At the WC level, Ga2AlN3 (P-3m1) (at 8 GPa) shows a volume per atom of 8.8 A^3/atom.
According to DFT-PBEsol, AsO₆PbSb (P312) has a volume per atom of 13.8 A^3/atom.
According to PBE+U, FFeO₃Pb₂ (P4/nmm) has a volume per atom of 15.0 A^3/atom.
At the DFT-PBEsol level, Nb3P (I-42m) (at 20 GPa) shows a volume per atom of 14.8 A^3/atom.
At the MACE-MPA-0 (machine-learned potential) level, O₆Pb₂SiTi (P4/mmm) (pressure: 2.5 GPa) shows a volume per atom of 11.4 A^3/atom.
At the DFT-PBE level, ordered SrHf₀.₅Zr₀.₅O₃ (I4/m) shows a volume per atom of 14.1 A^3/atom.
At the DFT (LDA) level, InGa2PAs2 (Imm2) (-1% biaxial strain in the (001) plane) shows a volume per atom of 23.0 A^3/atom.
According to DFT-PBE, AlCuRu (F4̄3m) has a volume per atom of 15.4 A^3/atom.
As measured, Li (Fm-3m) has a volume of 21.35 Å³/atom (diffraction). According to DFT-PBEsol, face-centered cubic Li has a volume per atom of 20.2 A^3/atom.
As measured, unstrained CaPd5 (P6/mmm) has a volume of 16.15 Å³/atom (diffraction). At the SevenNet-0 (machine-learned potential) level, CaPd₅ (P6/mmm) (biaxially strained by +0.8% in the (0001) plane) shows a volume per atom of 18.7 A^3/atom.
According to MACE-MPA-0+D3(BJ) (machine-learned potential), PbSSeZn (P3m1) (+0.75% uniaxial deformation along [11̄00]) has a volume per atom of 25.3 A^3/atom.
At the PET-OMat-S+D3(BJ) (machine-learned potential) level, Cd₃PbSe₄ (Cm) (biaxially strained by -1.2% in the (100) plane) shows a volume per atom of 28.3 A^3/atom.
At the MACE-MPA-0 (machine-learned potential) level, Mo₇N₈Ta (P3m1) shows a volume per atom of 10.1 A^3/atom.
At the DFT (LDA) level, CuGaSe₄Zn₂ (R3m) (biaxially strained by +1% in the (0001) plane) shows a volume per atom of 22.1 A^3/atom.
At the MACE-MPA-0+D3(BJ) (machine-learned potential) level, ordered In₀.₂₅Ga₀.₇₅Se₀.₇₅S₀.₂₅ (P3m1) (pressure: 1.5 GPa) shows a volume per atom of 24.0 A^3/atom.
At the DFT-PBE level, Fe₃O₇Sb (R3m) shows a volume per atom of 13.4 A^3/atom.